| Crystal | Space group | Case | Functional | Remark | Result | measured |
|---|---|---|---|---|---|---|
| Al2PdPtLa | P4/nmm, #129 | - | TM | doubtful: it includes the strain energy of another functional's geometry | formation enthalpy -0.91 eV per atom | - |
| Ba3Au8Sn3 | P-1 | Al substituting for Sn (5-fold site), 1 in 6 | PBEsol | - | average DOS within approximately ±0.4 eV of the Fermi level 0.411 states/eV per atom | - |
| Pd3Zr | I4/mmm, #139 | neutral Zr-on-Pd antisite (site 2 of 2), 32-atom cell | r2SCAN | - | mean outward displacement of first-shell atoms from the defect site 0.032 Å; largest displacement of a host atom 0.203 Å | - |
| xifengite (Fe5Si3) | - | Ni on the Si site, 1 in 12 | LDA | doubtful: it includes the strain energy of another functional's geometry | energy of substitution 2.33 eV | - |
| WMo2ReB8 | Pm, #6 | - | PET-MAD-S 1.6 (machine-learned potential) | - | formation enthalpy -0.37 eV per atom | - |
| Li2KAs | Pmmn, #59 | Mn on the Li site, 1 in 32 | PBEsol | - | energy of substitution 1.97 eV | - |
| PbMgBr4 | P2/m, #10 | Sn on the Pb site, 1 in 4 | r²SCAN+D3(BJ) | - | lattice parameter a 6.288 Å; unit cell dimension b 4.020 Å; unit-cell parameter c 7.333 Å; average distance from the impurity site to the 6 nearest atoms 2.976 Å; ΔV_atom/V_atom -0.520 % | - |
| Hg3CdS2Te2(11-20) surface | R3m, #160 | 8.7 Å film | LDA | doubtful: it includes the strain energy of another functional's geometry | surface energy γ 0.23 J/m^2 | - |
| rutile VO2 | P42/mnm | - | PBEsol | - | atomic volume 9.6 Å3/atom | volume 9.77 Å³/atom (diffraction) |
| Ag2ThNa2Se4(001) surface | C2/m, #12 | 20.8 Å film | HISS | - | calculated minimum vertical band gap 2.365 eV | - |
| Nb3Mo13 | Pm-3m | - | HISS | - | calculated bandgap energy 0.00 eV | - |
| Sc4TiSb5 | - | (001) film, about 14 Å thick ({100} on the underlying cubic axes), with La for the outermost Sc | r2SCAN | - | average DOS within approximately ±0.2 eV of the Fermi level 0.446 states/eV per atom | - |
| V3Ba2O9 | P2_1, #4 | - | PBEsol+DMFT | - | largest paramagnetic-state d-shell local moment at long times 0.992 μB; highest instantaneous on-site magnetic moment of the d electrons 1.578 μB | - |
| Ti4CuNi7Al4 | P-43m | - | r2SCAN | - | 589 nm reflectivity 46.17 %; refractive index at a wavelength of 589 nm 3.731; absorption index k at 589 nm 2.311; refractive index at a wavelength of 193 nm 1.540; absorption index k at 193 nm 1.972 | - |
| AuK3Br2 | Immm, #71 | - | HSE06 | - | bulk modulus B0 13 GPa | - |
| Cs2KCuF6 | Fm-3m | S substituting for F, 1 in 24 | N12 | doubtful: the moment doesn't fit the electron count, so bands are partly filled on this k-mesh | net spin magnetisation per cell 6.741 μB; maximum local spin moment 1.005 μB | - |